DFT results

crystal  symmetry  system  functional  remark  result  measured
SbI₂Cl  P-1, triclinic  light: 405, lifetime: 1, gap: HSE06, bands: semilocal  AMSET (on r²SCAN's bands)  -  electron mobility μ_n in the solar cell 3.9 cm²/Vs; hole drift mobility in the PV cell 2.2 cm²/Vs  -
Sc₂MoN₄  P2/c, monoclinic  -  r2SCAN  -  theoretical density 4.73 g/cm³; E_hull (compound itself excluded from the hull) 256 meV per atom; cohesive energy 5.88 eV per atom  -
B₈O₃S₆ (01-12) surface  P321, trigonal  -  r²SCAN+rVV10  may be polar  specific surface energy 0.55 J/m²  -
GdCu2AlCr8S16  P-4m2  -  r2SCAN  -  computed bandgap energy 1.33 eV  -
Zn₅N₃  R-3, rhombohedral  -  r2SCAN  -  computed bandgap energy 0.00 eV  -
V6ZnSn  Pmm2  no spin  r2SCAN  -  theoretical density 7.07 g/cm³; cohesive energy 4.03 eV per atom; D(E_F) 1.144 per eV per atom  -
Cs₂Sn₂Se₃  P2₁3, cubic  -  rev-vdW-DF2  -  theoretical density 4.80 g/cm³  -
Cu₃InAlBi₃  P1, triclinic  -  r²SCAN+rVV10  -  theoretical density 8.86 g/cm³; E_hull (compound itself excluded from the hull) 36 meV per atom; cohesive energy 3.38 eV per atom; D(E_F) 0.30 per eV per atom  -
InRuO₄  Pbcn, orthorhombic  -  r2SCAN  -  theoretical density 6.64 g/cm³; E_hull (compound itself excluded from the hull) 1 meV per atom; cohesive energy 4.71 eV per atom  -
Lu₂MnFeO₆  P2₁/c, monoclinic  -  r2SCAN  -  maximum local magnetic moment 3.82 μB; magnetization 0.43 T; energy of the lowest non-ferromagnetic order relative to the ferromagnetic state -107.2 meV per magnetic atom  -
TmFeRh₂ (100) surface  Fm-3m, cubic  -  r2SCAN  -  work function φ 3.81 eV  -
Ni3Sn-type ZrNi₃  -  -  r2SCAN  -  G-modulus 78 GPa; modulus of elasticity 205 GPa  -
TiSnSi  Cmcm  -  r2SCAN  -  net magnetization 0.00 μB/atom  -
CuInO  P-3, trigonal  -  r2SCAN  -  volume per atom 13.6 A^3/atom  -
Zn₄Te₃Se  I-42m, tetragonal  -  r2SCAN  -  theoretical density 5.56 g/cm³; E_hull (compound itself excluded from the hull) 13 meV per atom; cohesive energy 2.53 eV per atom  -
ZnGa₆PbAs₈  F-43m, cubic  -  r2SCAN  -  ΔE_f -0.35 eV per atom  -
Hf11N12  R-3m  -  r2SCAN  -  theoretical density 12.87 g/cm³; E_hull (compound itself excluded from the hull) 67 meV per atom; cohesive energy 7.38 eV per atom; D(E_F) 0.19 per eV per atom  -
SrAg₂As₂O₇  P1, triclinic  -  r2SCAN  -  volume per atom 14.9 A^3/atom  -
CaNiSnN₂  Pm, monoclinic  -  r2SCAN  the magnetic order is undecided  maximum local magnetic moment 0.88 μB; magnetization 0.12 T; magnitude of the spin polarisation of the Fermi-level density of states 51 %; energy of the lowest non-ferromagnetic order relative to the ferromagnetic state 0.0 meV per magnetic atom  -
ZnIn₂SiN₄  P-42m, tetragonal  -  r2SCAN  -  ΔE_f -0.41 eV per atom  -
silver gallium disulfide (11-28) surface  P6₃/mmc, hexagonal  -  r2SCAN  perhaps lowered by a distortion  specific surface energy 0.20 J/m²  -
alpha-stannous sulfide  -  -  HSE06  -  computed bandgap energy 1.18 eV  band gap 1.16 eV (orthorhombic (GeS-type, Pnma), single crystal, 20 K, x-polarised optical absorption)
Sc₂Si₂N₄Se  P4/n, tetragonal  -  r²SCAN+rVV10  -  ΔE_f -1.54 eV per atom  -
CoIrO₃  Pmn2₁, orthorhombic  -  r²SCAN+U  -  volume per atom 11.1 A^3/atom  -
Mn2Co3  R-3m  -  r2SCAN  -  theoretical density 7.97 g/cm³; E_hull (compound itself excluded from the hull) 45 meV per atom; cohesive energy 4.25 eV per atom; D(E_F) 0.41 per eV per atom  -
FeIn₂Se₃S  R-3m, rhombohedral  -  r²SCAN+rVV10  -  maximum local magnetic moment 3.29 μB; magnetization 0.00 T; energy of the lowest non-ferromagnetic order relative to the ferromagnetic state -18 meV per magnetic atom  -
K₃BiCd₂O₆  C2/m, monoclinic  -  GW (G0W0 from HSE06)  -  computed bandgap energy 3.47 eV  -
CuInTc2O6  R3  -  r²SCAN+U  -  volume per atom 11.2 A^3/atom  -
ScC₃N₅  P-1, triclinic  -  r²SCAN+rVV10  -  volume per atom 14.5 A^3/atom  -
Ra₂SiO₄  C2/c, monoclinic  -  HSE06  -  computed smallest valence-to-conduction band separation at the same k-point 4.91 eV  -
Zn₂MoSiN₄  Pc, monoclinic  -  r2SCAN  -  net magnetization 0.00 μB/atom  -
Mn₂MoO₆  C2/m, monoclinic  -  r²SCAN+U  -  ΔE_f -1.76 eV per atom  -